| Compound | Symmetry | Case | measured | Theory | Calculated bandgap energy [eV] |
|---|---|---|---|---|---|
| La3CuSiS7 | P63 | - | - | HSE06 | 2.67 |
| Al3Ac3O9H | P1, No. 1 | spin polarization neglected | - | r²SCAN | 0.00 |
| Pb3ZnTiGe4O14 | C2 | - | - | r²SCAN | 2.91 |
| Zn3Rb2O4 | C2/c, No. 15 | - | - | HSE06 | 3.20 |
| SnBr2F2 | P4/mmm, No. 123 | - | - | HSE06 | 2.43 |
| AlNaF4 | Cmcm, No. 63 | - | - | DD-r²SCANH | 13.77 |
| PtCa4O6 | R-3c, No. 167 | - | - | r²SCAN | 2.86 |
| cubic HfK2Cl6 | - | - | - | evGW0 | 7.43 |
| Ge9As | P3m1, No. 156 | - | - | r²SCAN+rVV10 | 0.00 |
| VCo3 | Pm-3m | - | - | GGA-PBE | 0.00 |
| ThNF | R-3m, No. 166 | - | band gap = 3.0 eV (approximate experimental value) | DD-r²SCANH with spin-orbit coupling | 3.89 |
| matlockite-type SrBrF | - | - | - | vdW-DF3-opt2 | 5.11 |
| Li2BaSiTe4 | I-42m | - | - | HSE06 | 1.42 |
| InSnO5B | Cmc2_1, No. 36 | - | - | r²SCAN | 2.45 |
| YSeF | Pmmn, No. 59 | - | - | HSE06+D3 | 2.88 |
| CdLiKO2 | C2/m, No. 12 | - | - | DD-r²SCANH with spin-orbit coupling | 4.05 |
| VInO4-V | - | - | - | HSE06 | 3.05 |
| ZnLiSbS4 | I-4, No. 82 | - | - | HSE06 | 2.93 |
| TiRb2F6 | P-3m1, No. 164 | - | - | r²SCAN | 5.53 |
| Ag2SeO4 | Fd-3m, No. 227 | - | - | HSE06 | 1.99 |
| BiPd2Pa | Fm-3m, No. 225 | - | - | r²SCAN | 0.00 |
| chalcopyrite ZnSnAs2 | I-42d | - | band gap = 0.7 eV | HSE06+D3 | 0.91 |
| chalcopyrite CuGaS2 | I-42d | - | band gap = 2.4 eV (chalcopyrite) | HSE06 | 2.20 |
| BaNaSb | P6_3/mmc, No. 194 | - | - | HSE06 | 0.77 |